crystal, space group, method, result, expt.
Y3Te2Se2, C2/m, r2SCAN+rVV10, plasma frequency 3.12 eV; rms Fermi velocity 6.33 ×10⁵ m/s; resistivity times mean free path 32.8 ×10⁻¹⁶ Ω m²; lowest plasma frequency 2.64 eV; highest plasma frequency 3.73 eV; resistivity times mean free path along best axis 23.3 ×10⁻¹⁶ Ω m², -
Zr3Mn2Si3, Cmcm, r2SCAN meta-GGA, nearest neighbours (Mn–Si) 2.37 Å; nearest neighbours (Zr–Si) 2.76 Å, -
Pt2CrSe6, C2/m, r2SCAN+rVV10, magnetisation 0.16 T; spin polarisation at Fermi level 28 %, -
GdI3·9H2O, Pmmn, r2SCAN+rVV10 shifted to the HSE06 gap, onset of direct absorption at 1 per μm 5.51 eV; calculated onset above band gap 0.20 eV; onset of direct absorption at 10 per μm 6.67 eV; direct absorption at 589 nm 0.00 per μm; efficiency of an ideal solar cell 0.5 μm thick by direct absorption 0.0 %, -
CuHg2InSe4, Cm, r2SCAN+rVV10, bulk modulus 54 GPa, -
FeRhP6, C2/m, r2SCAN meta-GGA, density 4.65 g/cm³, -
TbCoSi2, Cmcm, r2SCAN meta-GGA, wavelength (dip in reflectance) 580 nm; reflectance (dip in reflectance) 38 %, -
Hf2FeZn, P4/mmm, r2SCAN meta-GGA, mean Bader charge (Hf) 1.22 e; mean Bader charge (Fe) -1.33 e; mean Bader charge (Zn) -1.11 e, -
CoNi4Zn5, P4/mmm, r2SCAN meta-GGA, volume 11.7 Å³ per atom, -
AgC4NH3I, P-1, r2SCAN meta-GGA, r2SCAN gap without the coupling 1.76 eV, "optical gap = 2.92 eV (powder, diffuse reflectance)"
Na3VCl6, C2, r2SCAN+U+rVV10, site moments (V) 1.76 μB, -
Mg3Ag4Ga, R-3m, r2SCAN meta-GGA, colour CIELAB (L*) 84; colour CIELAB (a*) 1; colour CIELAB (b*) -8; colour CIELAB (C*) 8, -
V6Mo5Sb, Immm, r2SCAN meta-GGA, interband ε2 (3 eV) 26; interband ε2 (5 eV) 13, -
Cs5OBrCl2, Immm, r2SCAN+rVV10 shifted to the HSE06 gap, calculated onset above band gap 1.86 eV; onset of direct absorption at 10 per μm 6.06 eV; direct absorption at 589 nm 0.019 per μm; efficiency of an ideal solar cell 0.5 μm thick by direct absorption 1.5 %, -
Y6Al2C, Fm-3m, r2SCAN meta-GGA, colour CIELAB (L*) 74; colour CIELAB (a*) 5; colour CIELAB (b*) -1; colour CIELAB (C*) 5, -
CrPt6Cu, P4/mmm, r2SCAN meta-GGA, elastic constant (C11) 329 GPa; elastic constant (C12) 197 GPa; elastic constant (C13) 197 GPa; elastic constant (C33) 321 GPa; elastic constant (C44) 107 GPa; elastic constant (C66) 102 GPa, -
Zr2RhGa3, Cm, r2SCAN meta-GGA, interband ε2 (0.5 eV) 79; interband ε2 (0.75 eV) 43; interband ε2 (1 eV) 34; interband ε2 (1.25 eV) 25; interband ε2 (1.5 eV) 22; interband ε2 (2 eV) 18, -
Cu2CoGeSe4, I-4, r2SCAN meta-GGA, electron density of states mass 0.63 m_e; effective density of conduction states at 300 K 1.3e+19 per cm³; distance to the next conduction band of its spin 0.35 eV; hole mass 0.70 m_e; hole density of states mass 0.81 m_e; effective density of valence states at 300 K 1.8e+19 per cm³, -
NiV2S4, C2/m, r2SCAN meta-GGA, bulk modulus 81 GPa, -
Ba2Pt3Ga, Pmm2, r2SCAN meta-GGA, states at Fermi level with spin-orbit coupling 0.50 per eV per atom, -
Sr3TcH7, P63/mmc, r2SCAN meta-GGA, mean Bader charge (Sr) 1.47 e; mean Bader charge (Tc) 0.09 e; mean Bader charge (H) -0.64 e, -
MgZn6Ga6, P6/mmm, r2SCAN meta-GGA, formation energy 0.06 eV per atom, -
ScNi4Au, F-43m, r2SCAN meta-GGA, net magnetic moment 0.20 μB per atom, -
K2PaS3, C2/m, r2SCAN+rVV10, net magnetic moment 0.00 μB per atom, -